compound & symmetry & case & functional & result & measured \\
\hline
HfTi2MnCo8 & R3m & (01-12) surface & r2SCAN meta-GGA & specific surface energy 2.68 J/m2 & - \\
zircon-type ScVO4 & I41/amd & - & HSE06 hybrid DFT & calculated energy band gap 4.16 eV & optical gap = 3.49 eV (77 K, lowest band of the luminescence excitation spectrum) \\
Ni3Zn & I4/mmm & (213) surface & r2SCAN meta-GGA & WF 4.58 eV & - \\
Sc3Ga & P63/mmc & - & r2SCAN meta-GGA & shear modulus μ 42 GPa; E 105 GPa & - \\
K4Mg3H10 & I4/mmm & - & r²SCAN+rVV10 & calculated energy band gap 3.75 eV & - \\
BeSnSb$_{2}$ & I$\bar{4}$2d, No. 122 & - & HSEsol & E$_{f}$ -0.04 eV per atom & - \\
MgAl$_{2}$Se$_{2}$S$_{2}$ & R$\bar{3}$m, No. 166 & - & HSE06 hybrid DFT & calculated minimum direct energy gap 3.29 eV; calculated band-gap energy (incl. SOC) 3.25 eV & - \\
ScV3O9 & C2/c & - & HSE06 hybrid DFT & calculated minimum direct energy gap 4.15 eV & - \\
ReCoBe & Imma, No. 74 & - & r²SCAN+DMFT at 600 K with a fixed double counting, paramagnetic & charge gap of the paramagnetic DMFT solution 0.0 eV; DMFT instantaneous local magnetic moment 1.364 μB & - \\
SrNi2P4 & Fddd & - & r2SCAN meta-GGA & bulk modulus 110 GPa & - \\
CuCdF$_{4}$ & I4/mcm, No. 140 & - & r²SCAN+U & bulk modulus 104 GPa & - \\
ScRh3Al2 & P-3m1 & - & r2SCAN meta-GGA & V/N 14.2 Å³/atom & - \\
TaVMo & Imma, No. 74 & - & r2SCAN meta-GGA & ρ 11.40 g/cm3; decomposition energy (negative if stable) 33 meV atom⁻¹; cohesive energy of the solid 6.24 eV per atom; D(E$_{F}$) 0.44 per eV per atom & - \\
Sr$_{2}$Bi$_{2}$Se$_{5}$ & P$\bar{3}$m1, No. 164 & - & r2SCAN meta-GGA & V/N 30.6 Å³/atom & - \\
NaMgVO$_{4}$ & Cmcm, No. 63 & - & r2SCAN meta-GGA & ρ 3.25 g/cm3; decomposition energy (negative if stable) 6 meV atom⁻¹; cohesive energy of the solid 5.35 eV per atom & - \\
Ti2NbSi & P42/n & (150) surface & DFT (PBEsol) & WF 3.96 eV & - \\
Ca$_{2}$V$_{2}$O$_{7}$ & P$\bar{1}$, No. 2 & - & HSE06 hybrid DFT & magnetic moment per atom 0.00 μB/atom & - \\
Sc$_{2}$Mn$_{3}$Ir & C2/m, No. 12 & - & r2SCAN meta-GGA & bulk modulus 101 GPa & - \\
SrPd$_{5}$ & P6/mmm, No. 191 & - & r²SCAN+rVV10 & magnetic moment per atom 0.00 μB/atom & - \\
Ba$_{2}$CaP$_{2}$ & Ibam, No. 72 & - & diffusion Monte Carlo on cohesion (with LDA's fixed nodes) & E$_{coh}$ (DMC) 3.69 eV per atom & - \\
PdInSb & P4$_{2}$/mmc, No. 131 & - & r²SCAN+rVV10 & E$_{f}$ -0.39 eV per atom & - \\
Fe$_{3}$Pt$_{2}$ & I4/mmm, No. 139 & - & PBEsol+DMFT at 600 K with a fixed double counting & spectral weight on magnetic ions normalised to the total at the poorer edge of the DMFT energy gap, assigned 0 if there is no gap or a broad band sets it 0.00 % & - \\
BiGaSe$_{3}$ & P2$_{1}$/m, No. 11 & - & GW (G₀W₀@HSE06) & calculated energy band gap 1.28 eV & - \\
Ti$_{6}$In$_{2}$O (001) & C2/m, No. 12 & - & r2SCAN meta-GGA & specific surface energy 1.57 J/m2 & - \\
K$_{2}$PbIn$_{2}$O$_{6}$ & C2/m, No. 12 & - & r2SCAN meta-GGA & E$_{f}$ -1.62 eV per atom & - \\
YNiC & P4$_{2}$/mmc, No. 131 & - & r2SCAN meta-GGA & E$_{f}$ -0.47 eV per atom & - \\
BiMg$_{2}$InO$_{6}$ & R3, No. 146 & - & AFQMC on cohesion (against r²SCAN) & AFQMC correction to the cohesive energy -0.03 eV per atom & - \\
Ca$_{4}$ZnO$_{5}$ & C2/m, No. 12 & - & r2SCAN meta-GGA & ρ 3.93 g/cm3; decomposition energy (negative if stable) 64 meV atom⁻¹; cohesive energy of the solid 5.24 eV per atom & - \\
Cd$_{3}$In$_{2}$S$_{6}$ & R3, No. 146 & - & r²SCAN+rVV10 & E$_{f}$ -0.75 eV per atom & - \\
CuZnTe$_{2}$ & I$\bar{4}$2d, No. 122 & - & HSE06 hybrid DFT & calculated energy band gap 0.00 eV & - \\
MgGa$_{2}$GeN$_{4}$ & I$\bar{4}$2m, No. 121 & - & HSE06 hybrid DFT & calculated minimum direct energy gap 3.43 eV & - \\
Cs$_{2}$Ba$_{2}$O$_{3}$ & P2$_{1}$/c, No. 14 & - & r2SCAN meta-GGA & E$_{f}$ -2.03 eV per atom & - \\